DFT results

At the SevenNet-l3i5 (machine-learned potential) level, rock salt zirconium carbide shows a Voigt–Reuss–Hill shear modulus of 149.8 GPa, a VRH Young's modulus of 367.5 GPa, an elastic stiffness coefficient c11 of 457.8 GPa, an elastic stiffness coefficient c12 of 106.8 GPa and an elastic stiffness coefficient c44 of 134.8 GPa. When it is measured, the shear modulus is 163.5 GPa (isotropic average), the Young's modulus is 400 GPa (B1), the C11 is 472 GPa (rock salt, single crystal), the C12 is 98.7 GPa (single crystal, 298 K, carbon-deficient, ZrC0.89 to ZrC0.94) and the C44 is 160 GPa (roughly, at room temperature, from phonon dispersion curves).

According to SevenNet-0 (machine-learned potential), Al3As4In3PSb [#8] has a Voigt–Reuss–Hill shear modulus of 22.26 GPa, a VRH Young's modulus of 58.77 GPa, a maximum zone-centre phonon frequency ω_max of the modelled cell of 373.6 cm-1, an enthalpy of mixing ΔH_mix from the Cm end members In6SbAs4P and Al6SbAs4P of -5.263 meV atom⁻¹, a VRH Poisson's ratio of 0.320 and a HV (empirical estimate) of 3.362 GPa.

At the SevenNet-0 (machine-learned potential) level, Pb4Se4SnTe [#160] shows a Voigt–Reuss–Hill shear modulus of 18.12 GPa, a VRH Young's modulus of 47.18 GPa, an elastic stiffness coefficient c11 of 61.61 GPa, an elastic stiffness coefficient c12 of 22.85 GPa, an elastic stiffness coefficient c13 of 33.56 GPa and an elastic stiffness coefficient c33 of 54.29 GPa.

At the SevenNet-l3i5 (machine-learned potential) level, C2NbSi [#156] shows a Voigt–Reuss–Hill shear modulus of 58.55 GPa, a VRH Young's modulus of 159.4 GPa, an elastic stiffness coefficient c11 of 291.3 GPa, an elastic stiffness coefficient c12 of 122.9 GPa, an elastic stiffness coefficient c13 of 154.3 GPa and an elastic stiffness coefficient c33 of 286.8 GPa.

At the MACE-MPA-0 (machine-learned potential) level, CdFe4Hf2MgRe4 [#1] shows a Voigt–Reuss–Hill shear modulus of 67.25 GPa, a VRH Young's modulus of 178.1 GPa, a maximum zone-centre phonon frequency ω_max of the modelled cell of 277.8 cm-1, an enthalpy of mixing ΔH_mix from the Pm end members MgHfRe2Fe2 and CdHfRe2Fe2 of -3.006 meV atom⁻¹, a VRH Poisson's ratio of 0.324 and a longitudinal sound velocity vl (polycrystalline) of 4.462 km/s.

At the rSCAN level, 3C-silicon carbide [#216] shows a Voigt–Reuss–Hill shear modulus of 205.8 GPa, a VRH Young's modulus of 474.6 GPa, an enthalpy of mixing ΔH_mix with respect to pure Fd-3m silicon and Fd-3m carbon of -356.2 meV atom⁻¹, a VRH Poisson's ratio of 0.153, a longitudinal sound velocity vl (polycrystalline) of 12.45 km/s and a polycrystalline shear wave velocity of 7.973 km/s. Experiment gives it a shear modulus of 191 GPa (β), a Young's modulus of 480 GPa (β, zincblende), a Poisson's ratio of 0.16 (beta, ceramic, sintered, about 93% dense) and a longitudinal speed of sound of 11.2 km/s (cubic). Experiment gives SiC (phase not stated) a transverse speed of sound of 7.6 km/s (macroscopically isotropic).

At the GGA-PBEsol level, Ge2O6Sn [#5] shows a Voigt–Reuss–Hill shear modulus of 13.60 GPa, a VRH Young's modulus of 35.13 GPa, a maximum zone-centre phonon frequency ω_max of the modelled cell of 859.6 cm-1, an enthalpy of mixing ΔH_mix from the P3221 end members GeO2 and SnO2 of -6.847 meV atom⁻¹, a VRH Poisson's ratio of 0.292 and a longitudinal sound velocity vl (polycrystalline) of 3.197 km/s.

According to PET-OMat-S (machine-learned potential), ClK2Na2P [#31] has a Voigt–Reuss–Hill shear modulus of 6.70 GPa, a VRH Young's modulus of 17.21 GPa, a VRH Poisson's ratio of 0.285, a longitudinal sound velocity vl (polycrystalline) of 3.540 km/s, a polycrystalline shear wave velocity of 1.941 km/s and a Debye temperature from elastic constants of 208.1 K.

At the MACE-MPA-0 (machine-learned potential) level, AlGa3Nb2Sb4Sc2 [#8] shows a Voigt–Reuss–Hill shear modulus of 33.92 GPa, a VRH Young's modulus of 90.04 GPa, a maximum zone-centre phonon frequency ω_max of the modelled cell of 297.4 cm-1 and an enthalpy of mixing ΔH_mix from the Amm2 end members ScNbGa2Sb2 and ScNbAl2Sb2 of 11.41 meV atom⁻¹.

According to GGA-PBE, Hf2O8SnZr [#8] has a Voigt–Reuss–Hill shear modulus of 44.07 GPa, a VRH Young's modulus of 121.6 GPa, a maximum zone-centre phonon frequency ω_max of the modelled cell of 734.2 cm-1, an enthalpy of mixing ΔH_mix from the C2/m end members HfZrO4 and HfSnO4 of 3.367 meV atom⁻¹, a VRH Poisson's ratio of 0.379 and a longitudinal sound velocity vl (polycrystalline) of 5.828 km/s.

According to SevenNet-0 (machine-learned potential), GeNiPtSi [#31] has a Voigt–Reuss–Hill shear modulus of 26.84 GPa and a VRH Young's modulus of 75.71 GPa.

According to SevenNet-l3i5 (machine-learned potential), ScAlO3 [Imma] has a Voigt–Reuss–Hill shear modulus of 80.02 GPa, a VRH Young's modulus of 211.7 GPa, a maximum zone-centre phonon frequency ω_max of the modelled cell of 726.5 cm-1, a VRH Poisson's ratio of 0.323, a longitudinal sound velocity vl (polycrystalline) of 8.659 km/s and a polycrystalline shear wave velocity of 4.431 km/s. Measurements on ScAlO3 (Pnma) find a transverse speed of sound of 4.86 km/s (polycrystal, bulk density 4.15 g/cm3). Measurements on ScAlO3 (perovskite, Pnma) find a shear modulus of 140 GPa (isotropic aggregate) and a longitudinal speed of sound of 10.08 km/s (isotropic aggregate).

According to MACE-MPA-0 (machine-learned potential), ordered AlSb0.8As0.2 [#82] has a Voigt–Reuss–Hill shear modulus of 26.24 GPa, a VRH Young's modulus of 67.95 GPa, an elastic stiffness coefficient c11 of 84.92 GPa, an elastic stiffness coefficient c12 of 37.54 GPa, an elastic stiffness coefficient c13 of 43.17 GPa and an elastic stiffness coefficient c33 of 78.75 GPa.

According to PBE+D3(BJ), HfSSe5Zr2 [#8] has a Voigt–Reuss–Hill shear modulus of 26.75 GPa, a VRH Young's modulus of 64.54 GPa, a maximum zone-centre phonon frequency ω_max of the modelled cell of 291.1 cm-1, an enthalpy of mixing ΔH_mix from the Cm end members Hf3SSe5 and Zr3SSe5 of -0.497 meV atom⁻¹ and a VRH Poisson's ratio of 0.206.

According to PET-OMat-S+D3(BJ) (machine-learned potential), BrIn2P [#31] has a Voigt–Reuss–Hill shear modulus of 11.46 GPa, a VRH Young's modulus of 28.49 GPa and a VRH Poisson's ratio of 0.243.

At the r2SCAN meta-GGA level, Ba3CaO12Ti4 [#229] shows a Voigt–Reuss–Hill shear modulus of 111.7 GPa, a VRH Young's modulus of 278.6 GPa and a maximum zone-centre phonon frequency ω_max of the modelled cell of 747.9 cm-1.